PBEsol predicts that HfTiGe2 in Pmma (-1.2% uniaxial strain along [001]) has a longest distance from Ti to its first shell of neighbours of 3.070 Å and a mean transverse strain of 0.298 %.

LDA predicts that AgCuS in P4/nmm (at 12 GPa) (remark: doubtful) has a density of states within about 0.2 eV of the Fermi level of 0.071 states/eV per atom.

Measurements on unstrained ZnO (P63mc) find a volume of 11.90 Å³/atom (293 K, diffraction). r²SCAN+D3(BJ)-ATM gives rock-salt ZnO in Fm-3m (-0.5% biaxial strain parallel to (001)) a volume of 9.6 Å³ per atom.

GLLB-SC predicts that Cd<sub>2</sub>MgS<sub>3</sub> in P3m1 has a calculated band gap of 3.11 eV.

PBE predicts that TaW2O8 in Amm2 (-0.8% uniaxial strain along [010]) has a density of states within about 0.4 eV of the Fermi level of 0.203 states/eV per atom.

PBE gives ordered Sn<sub>0.5</sub>Ge<sub>0.5</sub> in P3m1 a volume of 30.0 Å³ per atom.

PBE gives Mn3Sb in Pm-3m a bulk modulus of 172 GPa.

Stillinger-Weber (force field) gives ordered Cd<sub>0.5</sub>Hg<sub>0.5</sub>Se<sub>0.5</sub>Te<sub>0.5</sub> in P3m1 a shear modulus (Hill average) of 19.50 GPa, a Young's modulus (Hill average) of 51.35 GPa, an elastic constant C11 of 74.46 GPa, an elastic constant C12 of 35.42 GPa, an elastic constant C13 of 30.77 GPa and an elastic constant C33 of 77.18 GPa.

In experiments on unstrained ZnS (4H, P63mc), the band gap is 3.85 eV. GW (G₀W₀@PBE) predicts that 4H-ZnS (+1.5% biaxial strain parallel to (0001)) has a calculated band gap of 3.20 eV.

r²SCAN+rVV10 gives ordered WS<sub>0.75</sub>Se<sub>0.5</sub>Te<sub>0.75</sub> in Pm (+1.5% biaxial strain parallel to (001)) a longest distance from Se to its first shell of neighbours of 2.573 Å and a strain normal to the (001) plane of -1.326 %.

In experiments on CuO (C2/c), the volume is 10.13 Å³/atom (diffraction). PBE predicts that CuO in Fm-3m has a volume of 9.6 Å³ per atom.

PBEsol gives SnGe<sub>2</sub>S<sub>3</sub> in P3m1 a shear modulus (Hill average) of 31.38 GPa, a Young's modulus (Hill average) of 78.32 GPa, an elastic constant C11 of 115.5 GPa, an elastic constant C12 of 25.47 GPa, an elastic constant C13 of 36.10 GPa and an elastic constant C33 of 58.78 GPa.

r2SCAN gives ordered Hf<sub>0.5</sub>Zr<sub>0.5</sub>O<sub>2</sub> in P-4m2 a density of 8.305 g/cm³, a mean distance to the nearest neighbour of 2.064 Å, a lattice constant a of 3.582 Å, a lattice constant c of 5.201 Å and a mean distance from the Zr site to its 4 nearest neighbours of 2.070 Å.

HSE06@PBE predicts that ordered Ge<sub>0.4</sub>Si<sub>0.6</sub>C in P3m1 (-3% biaxial strain parallel to (0001)) has a calculated smallest direct gap of 4.189 eV.

PBE predicts that CoCu3Al3 in Imm2 (remark: doubtful: it includes the strain energy of another functional's geometry) has a formation energy of -0.19 eV per atom.

PBE+D4 predicts that ordered Hg<sub>0.25</sub>Zn<sub>0.75</sub>S<sub>0.5</sub>Se<sub>0.5</sub> in P3m1 has a calculated band gap of 0.73 eV.